CrSi2-type TaGe2 | optB88-vdW | density of electronic states g(E) within roughly 0.2 eV on either side of the Fermi level: 0.374 states/eV per atom
HfPdBi in I4mm, neutral Bi_Pd center, calculated in a cell of 27 atoms | DFT-PBEsol | density of electronic states g(E) within roughly 0.4 eV on either side of the Fermi level: 0.558 states/eV per atom
B3N2As in Imm2, (100) surface, 7.1 Å film | DFT (LDA) | ionization potential: 5.83 eV
In2Ga2SbP3 in Cmm2 | MACE-MPA-0 (machine-learned potential) | formation energy from the elements: -0.23 eV/atom
Y2SSe2 in P-6m2, neutral V_Y center (6-fold site), -1% biaxial strain in the (0001) plane of the ordered structure, 35-atom supercell, referenced to the pure elements | DFT-PBEsol | energy of formation: 6.29 eV
TaNbCN in R3m | PET-OMat-S (machine-learned potential) | formation energy from the elements: -0.82 eV/atom
ordered Sn0.5Ge0.5SSe in P21/m | PBE+D3(BJ) | atomic volume: 22.4 Å³ per atom
ordered Hf0.5Ti0.5TaO4 in I4/mmm | MACE-MPA-0 (machine-learned potential) (remark: doubtful: the cell and its end members may not have kept one structure) | formation energy referenced to the P4/mmm phases of HfTaO4 and TiTaO4: -10.99 meV/atom
CoAgSb2 in P-3m1, (10-10) face, film thickness 3.5 Å | DFT-PBEsol | work function φ: 4.54 eV
hcp Lu, (0001) face, film thickness 16.4 Å | MS2 | work function φ: 3.50 eV; vs experiment: Lu (P63/mmc): work function 3.3 eV (experimental value quoted from Michaelson's 1977 compilation)
ScGe2SbTe5 in P3m1, Bi_Ge center (site 2 of 2), sublattice concentration 1/8 | DFT (LDA) (remark: doubtful: it includes the strain energy of another functional's geometry) | substitution energy E_sub: 0.59 eV
IrWO5 in Amm2, neutral V_O center (next to 2 Ir and 1 W), calculated in a cell of 28 atoms | DFT-PBE | mean outward relaxation of the nearest neighbours around the defect: -0.153 Å | maximum atomic displacement in the host lattice: 0.233 Å
W2B in I4/mcm, neutral V_W center, boron-rich, 24 atoms/cell | SevenNet-l3i5 (machine-learned potential) | energy of formation: 1.83 eV
orthorhombic LiInSe2, (010) face, film thickness 12.6 Å | rev-vdW-DF2 (remark: doubtful: it includes the strain energy of another functional's geometry) | E_surf: 0.48 J/m2
ordered Ta0.5Nb0.5As0.5P0.5 in Imm2, (010) face, film thickness 3.4 Å | DFT-r2SCAN (remark: doubtful: it includes the strain energy of another functional's geometry) | E_surf: 1.85 J/m2
CoCrS2Br2 in Pmm2 | DFT-r2SCAN | largest local spin magnetic moment μ_spin: 2.731 μB
WMoGeSi3 in P4mm, neutral Ge-on-Mo antisite, 24-atom cell, from the pure elements | PET-OMat-S (machine-learned potential) | energy of formation: 4.82 eV
BaRuNiAs2 in I-4m2 | DFT-r2SCAN | unit-cell parameter a: 3.961 Å | cell length c: 13.14 Å
ordered SrCaSi0.5Ge0.5 in Pmn21, (100) face, film thickness 7.4 Å | DFT (LDA) | ionization potential: 3.21 eV
zinc-blende Si0.5Ge0.5, Ga_Si center, sublattice concentration 1/16 | DFT-PBE (remark: doubtful) | substitution energy E_sub: 0.13 eV
ordered CdSe0.5Te0.5 in R3m, (11-20) face, film thickness 8.9 Å | HSE06@PBE | theoretical smallest valence-to-conduction band gap at the same k-point: 2.066 eV
InAlO3 in R32, Sn_In center, Sn doping level: 25% | PBE0 (remark: doubtful: the moment doesn't fit the electron count, so bands are partly filled on this k-mesh) | theoretical widest gap in the density of states around E_F: 2.817 eV | theoretical gap between the highest occupied and lowest unoccupied levels: 0.000 eV | total magnetization of the cell: 0.778 μB | largest local spin magnetic moment μ_spin: 0.295 μB
GaAl2PAs2 in Imm2, (010) face, film thickness 18.0 Å | AM05 | ionization potential: 5.13 eV
ordered In0.4Ga0.2Al0.4As in R3m | DFT-PBEsol (remark: without LO-TO splitting) | ω_max(Γ): 369 cm^-1